DFT results

With optPBE-vdW, we obtain for Ag5Cu (P-3m1) an energy of formation of 0.04 eV/atom.
With PET-OMat-S (machine-learned potential), we obtain for cubic AgCuInSc (F-43m, #216) (+2% equibiaxial strain in (001), other strain components zero) a lowest optical phonon at the zone centre (negative if imaginary) of 88.03 cm⁻¹.
Calculations on CaV2PdO8 (P-3) with r2SCAN yield a lowest optical phonon at the zone centre (negative if imaginary) of -52.17 cm⁻¹, a mean electronic relative permittivity of 5.513 and a long-wavelength refractive index (mean over directions) of 2.348.
With r2SCAN+rVV10, we obtain for monoclinic Cl2F2V (P2/c, #13) (4.5 GPa) a net moment of 0.20 μB/atom.
Calculations on cubic BeS4Zn3 (P-43m, #215) with N12 yield a hole mass (harmonic mean over directions) of 0.496 m_e.
With PET-MAD-S 1.6 (machine-learned potential), we obtain for rhombohedral C3Mo2NbTa (R3m, #160) a volume of 11.8 Å³/atom.
With r2SCAN+D3(BJ), we obtain for monoclinic AsITe (P2_1/m, #11) a calculated band gap of 1.02 eV.
With MACE-MPA-0 (machine-learned potential), we obtain for tetragonal GeTi2 (P4/nmm, #129) a volume of 16.0 Å³/atom.
Experimentally, unstrained O4SiZr (zircon, tetragonal, I41/amd) has a highest zone-centre phonon of 1008 cm⁻¹ (Raman spectroscopy). Calculations on tetragonal O4SiZr (I4_1/amd, #141) ((110)-plane biaxial strain: +4.5%) with r2SCAN+D3(BJ) (remark: without LO-TO splitting) yield a top optical phonon of 952 cm-1.
Calculations on cubic Cs2F6HgNa (Fm-3m, #225) (4 GPa) with HSE06 (remark: without LO-TO splitting) yield a top optical phonon of 455 cm-1.
Calculations on monoclinic Si4Ti3Zr (Cm, #8) (uniaxial strain ε = -2% along [100]) with r2SCAN yield a volume of 15.4 Å³/atom.
With PBEsol, we obtain for anduoite (As2Ru) (uniaxial strain ε = +1% along [001]) (remark: without LO-TO splitting) a top optical phonon of 305 cm-1.
With HLE17, we obtain for Zn4STe3 (P3m1) a hole mass (harmonic mean over directions) of 0.355 m_e.
With PBEsol, we obtain for Ba2Ga2TaNbO10 (P-1) (+2.4% biaxial strain in the (001) plane, other dimensions held) (remark: without LO-TO splitting) a top optical phonon of 846 cm-1.
Calculations on rhombohedral Ba2CuHg (R3m, #160) with LDA yield a calculated band gap of 0.00 eV.
Calculations on MnCrB2 (Amm2) (on the lattice of WCrB2) with AM05 yield a net moment of 0.64 μB/atom.
Calculations on monoclinic CN3V2Zr2 (Pm, #6) with HSE06 (remark: doubtful: it includes the strain energy of another functional's geometry) yield an energy of formation of -1.24 eV/atom.
Calculations on monoclinic GaInN6Sc4 (Cm, #8) with r2SCAN yield a static permittivity of 22.7.
With r2SCAN, we obtain for rhombohedral AsCuNa5Sb (R3m, #160) a calculated band gap of 0.80 eV.
Calculations on hexagonal Al3As2P (P6_3mc, #186) with PBEsol yield an energy of formation of -0.47 eV/atom.
In experiments on CuPd (Pm-3m), the volume is 13.34 Å³/atom (diffraction). With r2SCAN, we obtain for L10 CuPd a volume of 13.3 Å³/atom.
Calculations on orthorhombic AuF2 (Cmce, #64) (uniaxial strain ε = +2% along [001]) with rVV10 yield a lowest optical phonon at the zone centre (negative if imaginary) of 49.38 cm⁻¹.
Calculations on tetragonal NiPtTiZn (I-4m2, #119) (uniaxial strain ε = -2.25% along [100]) with PBEsol (remark: without LO-TO splitting) yield a top optical phonon of 284 cm-1.
With PET-OMat-S (machine-learned potential), we obtain for Mg2IrAl3 (P63/mmc) a lowest optical phonon at the zone centre (negative if imaginary) of 58.21 cm⁻¹.
With r2SCAN, we obtain for tetragonal AsO4V (I4_1/amd, #141) an energy of formation of -1.70 eV/atom.
With B3LYP, we obtain for Au2ZnSiS2Te2 (C2) (remark: without LO-TO splitting) a top optical phonon of 516 cm-1.
Calculations on beta-O5V2 (P2_1/m, #11) ((001)-plane biaxial strain: +1.2%) with rVV10 yield an energy relative to the unstrained cell of 2.335 meV/atom and a mean in-plane stress, positive in tension of 2.619 GPa.
With TM, we obtain for tetragonal AgAlZr2 (I4/mmm, #139) a volume of 19.3 Å³/atom.
With PET-OMat-S (machine-learned potential), we obtain for tetragonal AuPt2Sc3 (P4/mmm, #123) (remark: without LO-TO splitting) a top optical phonon of 255 cm-1.
Calculations on orthorhombic HfS4Sr2 (Pbam, #55) (under uniaxial strain of +1% in the [010] direction, other dimensions fixed) with Hartree-Fock+SOC yield a calculated smallest direct gap of 8.778 eV.
With PBEsol, we obtain for pyrite-type CdO2 ((110)-plane biaxial strain: -1.2%) an energy relative to the unstrained cell of 1.762 meV/atom and a mean in-plane stress, positive in tension of -1.892 GPa.
Calculations on RbAgSe (P4/nmm) with CAM-B3LYP yield a calculated band gap of 3.97 eV.